HSE06 gives MgAlGaO₄ in Cmc2₁ a computed band gap of 5.7 eV.
HSE06+D3(BJ) predicts that Pt₃S₂Se₂Te₂ in P3m1 (remark: doubtful: it relaxed to a cell whose proportions differ from the given one's by over 8%) has a computed band gap of 0.0 eV.
PET-OMat-S (machine-learned potential) gives V₅Cr in P4/mmm (remark: doubtful: the cell is unstable against strain in DFT) a bulk elastic modulus of 178 GPa.
PBEsol gives ScNiF₆ in R3̄ (under 3 GPa) (remark: doubtful; without LO-TO splitting) an ω_max(Γ) of 607 cm^-1.
mBEEF predicts that antiperovskite Sc₃InN in Pm3̄m has a density of electronic states g(E) within roughly 0.2 eV on either side of the Fermi level of 0.493 states/eV per atom.
r2SCAN predicts that Mo₂Ag₂Cu in I4mm (+0.8% strain applied along the [001] axis) has a mean transverse strain ε_trans of -0.260 %.
LAK gives AlB₃N₃P in R3m a density of electronic states g(E) within roughly 0.2 eV on either side of the Fermi level of 0.056 states/eV per atom.
optB88-vdW gives rhombohedral graphite (C) in R-3m (at 3 GPa) a mean atomic volume of 8 Å³ per atom. As measured, C (R-3m) at ambient pressure has a volume of 8.74 Å³/atom (diffraction).
r2SCAN gives Mg₂Zn₃S₂SeTe₂ in Cm a reciprocal of the direction-averaged inverse hole effective mass of 0.540 mₑ, a highest phonon frequency at q = 0 for the cell used in the calculation of 352.2 cm^-1 and a mixing enthalpy with respect to Cm Zn₅S₂SeTe₂ and Cm Mg₅S₂SeTe₂ of 25.02 meV atom⁻¹.
r2SCAN gives Ba₃RaPd₂O₆ in C2 a ρ of 7.338 g cm⁻³, an average nearest-neighbor distance of 2.266 Å, a unit-cell edge length a of 5.661 Å, a b lattice parameter of 13.39 Å, a unit cell dimension c of 5.661 Å and a conventional unit cell angle β of 93.11 °.
r2SCAN gives Rb₄AgH₅ in R3̄m a wavenumber of the lowest-lying optical phonon at the Brillouin zone centre (negative if imaginary) of -441.1 cm^-1, an orientationally averaged electronic relative permittivity ε_r,∞ of 3.897 and a zero-frequency electronic refractive index (directional average) of 1.974.
PBEsol predicts that Zn₂SnGeAs₄ in I4̄ (remark: doubtful: the gap is so narrow that the bands may be crossed or inverted) has a computed minimum direct band gap of 0.030 eV.
r2SCAN gives Ga₅AlSb₆ in P3m1 a mean atomic volume of 29 Å³ per atom.
HSE12 predicts that AgTeO in P1 (-3% (001) biaxial strain, out-of-plane dimension fixed) has a computed minimum direct band gap of 1.847 eV.
LDA gives Mg₂BrI₃ in Pm a mean atomic volume of 31 Å³ per atom.
PET-OMat-S (machine-learned potential) predicts that La2RhPd in P4/mmm has a bulk elastic modulus of 74 GPa.
HSE06 gives B₄N₂PAs in P3m1 a bulk elastic modulus of 218 GPa.
HSE06+D3(BJ) predicts that TeSe2 in C2/m has a computed minimum direct band gap of 1.586 eV.
GW (G₀W₀@PBE) predicts that ScZnRhO₄ in Imma (under biaxial strain of +1.5% in the (100) plane) has a computed minimum direct band gap of 1.749 eV.
PET-MAD-S 1.6 (machine-learned potential) gives Sc2AsS in C2/m a mean atomic volume of 19 Å³ per atom.
PBEsol gives InAl4As4P in R3m a bulk elastic modulus of 71 GPa.
HSEsol predicts that AlP₃ in R3̄m has a density of electronic states g(E) within roughly 0.2 eV on either side of the Fermi level of 0.028 states/eV per atom.
vdW-DF-cx+U predicts that Ba₂CeRuO₆ in Fm3̄m has a magnetic moment of 0.2 Bohr magnetons per atom.
PBEsol predicts that Ti₂SnO₆ in P3̄1m has a ΔE_f of -2.6 eV per atom.